At the optPBE-vdW level, SnRhTiLi (space group F-43m) shows a bulk modulus of 125 GPa.
At the SOGGA level, ZrTi3C3 (space group Cmcm) shows a density of states within about 0.4 eV of the Fermi level of 0.430 states/eV per atom.
According to HSE06, U4Te3O4 (space group I4/mmm) (+4.5% uniaxial strain along [001], other dimensions held) has a net magnetic moment of 0.91 μB/atom.
According to HSE06, Ni4Co3Fe2 (space group C2/m) (remark: doubtful: it includes the strain energy of another functional's geometry) has a formation energy of -0.14 eV/atom.
At the r2SCAN level, CaLi2AsP (space group Cm) shows a density of states within about 0.4 eV of the Fermi level of 0.107 states/eV per atom and an energy relative to the I4mm order of -3.486 meV/atom.
According to PBE+U, FeMn2F9 (space group C2/c) has a formation energy of -2.74 eV/atom.
At the MS1 level, Ir2Sb5O12 (space group C2/m) shows a calculated band gap of 0.00 eV.
In the lab, unstrained InSb (F-43m) shows a volume of 34.12 Å³/atom (diffraction). According to r2SCAN, InSb (indium antimonide) (space group Cmcm) ((010) biaxial strain, ε = -0.5%) has a volume of 28.5 Å³/atom.
According to rev-vdW-DF2, AuS2Cl (space group C222_1) (uniaxial [100] strain of +1%, laterally clamped) (remark: doubtful) has a hole mass (harmonic mean over directions) of 1.513 m_e.
According to WC, TiCu3Al8 (space group C222) (at 12 GPa) has a density of states within about 0.4 eV of the Fermi level of 0.380 states/eV per atom.
According to rev-vdW-DF2, NiCoCl6 (space group R-3m) has a net magnetic moment of 0.12 μB/atom.
According to PBEsol, Mn2CuSe4 (space group C2/m) has a net magnetic moment of 0.85 μB/atom.
According to HSE06, MgCaRb2As2 (space group P-4m2) (remark: doubtful) has a hole mass (harmonic mean over directions) of 1.567 m_e.
According to PBEsol, AlNaSiTe4 (space group I-4) has a lowest optical phonon at the zone centre (negative if imaginary) of 33.13 cm⁻¹.
At the PBEsol level, PdCo2Sn4 (space group C2/m) shows a formation energy of -0.26 eV/atom.
At the r2SCAN level, Hf2Ti7C6 (space group P1) shows a density of 6.621 g/cm³, a mean distance to the nearest neighbour of 2.108 Å, a lattice constant a of 5.413 Å, a lattice constant b of 5.413 Å, a lattice constant c of 7.754 Å and a mean distance from the Ti site to its first shell of neighbours of 2.156 Å.
At the HSE06 level, Cu2Ag2EuBaGe4 (space group C222) (+2% uniaxial strain parallel to [001]) shows a calculated band gap of 0.00 eV.
According to TASK, Zn3PbSSe3 (space group Pmm2) (+0.5% uniaxial strain parallel to [010]) has a calculated band gap of 1.86 eV.
According to PBEsol, Al3Mo2Cu (space group P4/mmm) (-2% biaxial strain in the (001) plane) (remark: doubtful) has an energy relative to the unstrained cell of 8.724 meV/atom.
At the r2SCAN level, TaTi2Si3 (space group Cmmm) shows a density of 6.698 g/cm³, a mean distance to the nearest neighbour of 2.583 Å, a lattice constant a of 4.443 Å, a lattice constant b of 10.73 Å, a lattice constant c of 3.753 Å and a mean distance from the Si site to its 12 nearest neighbours of 2.784 Å.
According to MACE-MPA-0 (machine-learned potential), Ru3Ni2Cu (space group P3m1) has a formation energy of 0.15 eV/atom.
At the r2SCAN+rVV10 level, PbYb3C (space group Pm-3m) shows a volume of 23.9 Å³/atom.
According to r2SCAN, Hf5Sb4 (space group I4/m) has a formation energy of -0.49 eV/atom.
According to LDA, MnCuRbTe2 (space group I-4m2) (-2.4% uniaxial strain parallel to [001]) has a largest spin moment on one atom of 4.004 μB.